Computed values

When CdAgRhH6 [F-43m] is calculated with PET-OMAD-S (machine-learned potential) (remark: without LO-TO splitting), the top optical phonon is 1941 cm-1.

We ran DFT-PBEsol on In3Ga2As5 [R3m] (+1.5% isotropic strain within the (0001) plane) (remark: without LO-TO splitting) and found that its top optical phonon is 249 cm-1. In experiments on unstrained In0.6Ga0.4As (alloy, F-43m), the highest zone-centre phonon is 255 cm⁻¹ (far-infrared reflectivity).

We ran PET-MAD-S 1.6 (machine-learned potential) on NaAgCdGeSe4 [I-4] (remark: without LO-TO splitting) and found that its top optical phonon is 264 cm-1.

We ran DFT-PBEsol on PbMoF6 [R-3] (remark: without LO-TO splitting) and found that its top optical phonon is 601 cm-1.

When 1T-HfSe2 [P-3m1] (at 1 GPa) is calculated with r²SCAN+D3(BJ) (remark: without LO-TO splitting), the top optical phonon is 225 cm-1.

We ran SevenNet-0 (machine-learned potential) on Cu2MnSiSe4 [I-42m] (+0.8% biaxial strain in the (001) plane) (remark: without LO-TO splitting) and found that its top optical phonon is 359 cm-1.

We ran DFT-r2SCAN on La3FeBi [R3m] (-2% isotropic strain within the (0001) plane) (remark: without LO-TO splitting) and found that its top optical phonon is 141 cm-1.

We ran rVV10 on TlPN2 [Fd-3m] (remark: without LO-TO splitting) and found that its top optical phonon is 1211 cm-1.

We ran DFT-PBEsol on Ti3Ru [Immm] (+1% isotropic strain within the (001) plane) (remark: without LO-TO splitting) and found that its top optical phonon is 279 cm-1.

We ran DFT-r2SCAN on Na2CuPS4 [I-42m] (remark: without LO-TO splitting) and found that its top optical phonon is 521 cm-1.

We ran DFT-HSE06 on BaSe2S [P-421m] (remark: without LO-TO splitting) and found that its top optical phonon is 392 cm-1.

We ran PET-MAD-S 1.6 (machine-learned potential) on VAg3Cu2 [P4/mmm] (remark: not the ground state; without LO-TO splitting) and found that its top optical phonon is 230 cm-1.

When OsB2 [P63/mmc] is calculated with PET-OMAD-S (machine-learned potential) (remark: without LO-TO splitting), the top optical phonon is 698 cm-1.

We ran MACE-MPA-0 (machine-learned potential) on ZrSiCSn [P3m1] (remark: without LO-TO splitting) and found that its top optical phonon is 679 cm-1.

We ran DFT-r2SCAN on WAlSe4 [Cmmm] (remark: without LO-TO splitting) and found that its top optical phonon is 354 cm-1.

When LaYO2 [R-3m] is calculated with DFT-r2SCAN (remark: without LO-TO splitting), the top optical phonon is 567 cm-1.